{"formula": "In2O3", "sg": "P-4m2", "xc": "r2SCAN meta-GGA", "density of states within about 0.2 eV of the Fermi level [states/eV per atom]": 0.193}
{"formula": "Si2CGe", "sg": "P3m1", "xc": "DFT-LDA", "density of states within about 0.2 eV of the Fermi level [states/eV per atom]": 0.255}
{"formula": "HfIr3", "sg": "Pm-3m", "xc": "DFT (PBEsol)", "density of states within about 0.2 eV of the Fermi level [states/eV per atom]": 0.676, "mean Fermi velocity [10⁵ m/s]": 5.086}
{"formula": "Ni2Si", "sg": "Fm-3m", "xc": "DFT-LDA", "density of states within about 0.2 eV of the Fermi level [states/eV per atom]": 0.707, "mean Fermi velocity [10⁵ m/s]": 4.381}
{"formula": "WGeSi", "sg": "Cm", "case": "+3% uniaxial strain along [010], other dimensions held", "xc": "DFT-LDA", "density of states within about 0.2 eV of the Fermi level [states/eV per atom]": 0.171}
{"formula": "Ag3CdNiSe4", "sg": "P-43m", "xc": "DFT-LDA", "density of states within about 0.2 eV of the Fermi level [states/eV per atom]": 0.801, "spin polarisation near the Fermi level [%]": 0.34, "largest spin moment on one atom [μB]": 0.254}
{"formula": "gray antimony (Sb)", "case": "+2% uniaxial strain along [11-20], other dimensions held", "xc": "DFT (PBE)", "remark": "doubtful: the average over energy may be far from the value at the Fermi level itself, and can even change the other way", "density of states within about 0.2 eV of the Fermi level [states/eV per atom]": 0.063}
{"formula": "MnFeNi6", "sg": "P4/mmm", "xc": "LAK", "density of states within about 0.2 eV of the Fermi level [states/eV per atom]": 0.340, "spin polarisation near the Fermi level [%]": -25.08, "largest spin moment on one atom [μB]": 3.626}
{"formula": "SiSI2", "sg": "C2/m", "xc": "DFT (PBE)", "density of states within about 0.2 eV of the Fermi level [states/eV per atom]": 0.462}
{"formula": "PbSi3C2Ge2", "sg": "P3m1", "xc": "DFT (PBE)", "density of states within about 0.2 eV of the Fermi level [states/eV per atom]": 0.164}
{"formula": "TlInSSe", "sg": "P4/mmm", "case": "+1.2% biaxial strain in the (100) plane", "xc": "DFT (PBE)", "density of states within about 0.2 eV of the Fermi level [states/eV per atom]": 0.521, "mean Fermi velocity [10⁵ m/s]": 6.996, "energy relative to the unstrained cell [meV/atom]": 1.424, "mean in-plane stress, positive in tension [GPa]": 0.783}
{"formula": "InCuO2", "sg": "R-3m", "case": "on the lattice of LaCuO2", "xc": "DFT (PBE)", "remark": "doubtful", "density of states within about 0.2 eV of the Fermi level [states/eV per atom]": 0.282}
{"formula": "SiC", "sg": "Cm", "case": "+0.8% uniaxial strain along [010]", "xc": "GFN1-xTB (tight binding)", "density of states within about 0.2 eV of the Fermi level [states/eV per atom]": 0.337, "energy relative to the unstrained cell [meV/atom]": 0.331, "uniaxial stress, positive in tension [GPa]": 0.974}
{"formula": "cubic Mg2Sn", "xc": "DFT-LDA", "remark": "doubtful", "density of states within about 0.2 eV of the Fermi level [states/eV per atom]": 0.084}
{"formula": "alpha-Sc", "xc": "r2SCAN meta-GGA", "remark": "doubtful", "density of states within about 0.2 eV of the Fermi level [states/eV per atom]": 1.922, "mean Fermi velocity [10⁵ m/s]": 2.359}
{"formula": "Zr6FeTe2", "sg": "P-62m", "case": "+1.5% shear strain between [0001] and [11-20]", "xc": "r2SCAN meta-GGA", "density of states within about 0.2 eV of the Fermi level [states/eV per atom]": 0.791, "energy relative to the unstrained cell [meV/atom]": 1.183, "shear stress [GPa]": 1.173}
{"formula": "Li4BaMgSi2", "sg": "Pmm2", "case": "-3.6% biaxial strain in the (100) plane", "xc": "r2SCAN meta-GGA", "remark": "doubtful", "density of states within about 0.2 eV of the Fermi level [states/eV per atom]": 0.099}
{"formula": "LiAgFe2O4", "sg": "P2/m", "xc": "DFT (PBE)", "remark": "doubtful", "density of states within about 0.2 eV of the Fermi level [states/eV per atom]": 0.584, "spin polarisation near the Fermi level [%]": -9.86}
{"formula": "cubic CoZrF6", "xc": "DFT-LDA", "density of states within about 0.2 eV of the Fermi level [states/eV per atom]": 0.924, "spin polarisation near the Fermi level [%]": -100, "largest spin moment on one atom [μB]": 2.670}
{"formula": "CuO", "sg": "P4_2/mnm", "xc": "r2SCAN meta-GGA", "density of states within about 0.2 eV of the Fermi level [states/eV per atom]": 0.979}
{"formula": "Cu5Co3", "sg": "Im-3m", "xc": "WC", "density of states within about 0.2 eV of the Fermi level [states/eV per atom]": 1.023, "spin polarisation near the Fermi level [%]": -67.97, "largest spin moment on one atom [μB]": 1.310}
{"formula": "TiNbCGe", "sg": "R3m", "xc": "DFT-LDA", "density of states within about 0.2 eV of the Fermi level [states/eV per atom]": 0.568, "mean Fermi velocity [10⁵ m/s]": 4.311}
{"formula": "IrRhCu6", "sg": "P-6m2", "case": "at 8 GPa", "xc": "DFT (PBE)", "density of states within about 0.2 eV of the Fermi level [states/eV per atom]": 0.879}
{"formula": "CuCl2", "sg": "Pnnm", "case": "-1% biaxial strain in the (010) plane", "xc": "rev-vdW-DF2", "density of states within about 0.2 eV of the Fermi level [states/eV per atom]": 0.423, "spin polarisation near the Fermi level [%]": -8.10, "largest spin moment on one atom [μB]": 0.426, "energy relative to the unstrained cell [meV/atom]": 1.151, "mean in-plane stress, positive in tension [GPa]": -0.597, "observed": "unstrained CuCl2 (monoclinic layered, C2/m): ordered moment 0.5 μB (for Cu, 2 K, neutron powder diffraction)"}
{"formula": "Ru2CuAl", "sg": "Pmn2_1", "case": "+1.5% biaxial strain in the (001) plane", "xc": "DFT (PBEsol)", "density of states within about 0.2 eV of the Fermi level [states/eV per atom]": 0.934, "energy relative to the unstrained cell [meV/atom]": 5.958, "mean in-plane stress, positive in tension [GPa]": 5.011}
{"formula": "TaMo3SeTe7", "case": "sheet", "xc": "DFT (PBEsol)", "density of states within about 0.2 eV of the Fermi level [states/eV per atom]": 0.324}
{"formula": "MgSiAs2", "sg": "P3m1", "xc": "DFT (PBEsol)", "density of states within about 0.2 eV of the Fermi level [states/eV per atom]": 0.258, "mean Fermi velocity [10⁵ m/s]": 2.961}
{"formula": "MgAu2SnSe4", "sg": "C2/m", "xc": "MS2", "density of states within about 0.2 eV of the Fermi level [states/eV per atom]": 0.340}
{"formula": "Hf4CN", "sg": "I-4m2", "case": "-1.5% biaxial strain in the (001) plane", "xc": "DFT (PBEsol)", "density of states within about 0.2 eV of the Fermi level [states/eV per atom]": 0.372, "mean in-plane stress, positive in tension [GPa]": -7.032}
{"formula": "GeSiCSn", "sg": "Pmm2", "xc": "TPSS", "density of states within about 0.2 eV of the Fermi level [states/eV per atom]": 0.277, "mean Fermi velocity [10⁵ m/s]": 8.338}
{"formula": "Au2In", "sg": "P6_3/mmc", "case": "on the lattice of Cu2In", "xc": "DFT (PBE)", "density of states within about 0.2 eV of the Fermi level [states/eV per atom]": 0.147}
{"formula": "SrVBi2", "sg": "I4/mmm", "case": "-1.5% biaxial strain in the (001) plane", "xc": "revPBE", "density of states within about 0.2 eV of the Fermi level [states/eV per atom]": 0.494, "spin polarisation near the Fermi level [%]": 60.36, "largest spin moment on one atom [μB]": 2.869}